Calculated properties

* ordered CoGa0.8Al0.2 [P4/mmm, #123]: r²SCAN density of states within about 0.2 eV of the Fermi level 0.544 states/eV per atom
* Ca2PdH4 [I4/mmm]: GGA-PBEsol hole mass (harmonic mean over directions) 0.891 m_e, shear modulus (Hill average) 33.12 GPa, Young's modulus (Hill average) 82.24 GPa, elastic constant C11 105.0 GPa, elastic constant C12 22.24 GPa
* WV [Pm-3m, #221], Zr incorporated on the vanadium sublattice (Zr_V), substituted fraction x = 1/16: MGGAC density of states within about 0.4 eV of the Fermi level 0.917 states/eV per atom
* AgAuYMg [F-43m, #216], (110) slab, 4.9 Å thick film: HSE work function 3.24 eV
* ordered MgS0.5Te0.5 [I-42d, #122]: r²SCAN elastic constant C44 25.77 GPa, Poisson's ratio (Hill average) 0.340, longitudinal speed of sound in a polycrystal 4.760 km/s, transverse speed of sound in a polycrystal 2.344 km/s, elastic Debye temperature 259.4 K
* GeS2 [Fdd2, #43]: HSE lattice constant a 10.95 Å, lattice constant b 22.79 Å, lattice constant c 8.325 Å [observed: a = 11.66, b = 22.34, c = 6.86 Å (diffraction, on the paper's own axes)]
* SnHf2GeO8 [Cmm2, #35], Pb incorporated on the Sn sublattice (Pb_Sn), substituted fraction x = 1/4: optB88-vdW computed widest gap near the Fermi level 2.015 eV, computed gap between filled and empty levels 2.015 eV
* AlCuCoTa [F-43m, #216], (110) slab, 4.2 Å thick film: optB86b-vdW electron affinity 4.65 eV
* SnZn2As3 [Cc, #9]: PET-MAD-S 1.6 (machine-learned potential) (remark: without LO-TO splitting) highest zone-center phonon 231 cm-1
* SnPbTe2, (11-20) surface slab, thickness ≈ 9 Å, indexed as {110} in the underlying cubic cell, S substituted for the outermost Te: HISS ionization potential 4.80 eV
* RuU2C2 [I4/mmm, #139], (001) slab, 18.5 Å thick film: r²SCAN (remark: doubtful) work function 3.40 eV
* Ga3Zn7 [P-1, #2], neutral antisite Zn on the Ga sublattice (Zn_Ga) (10-fold site), 30-atom simulation cell, Ga-rich chemical potentials: vdW-DF-cx (remark: doubtful: it includes the strain energy of another functional's geometry) formation energy -0.14 eV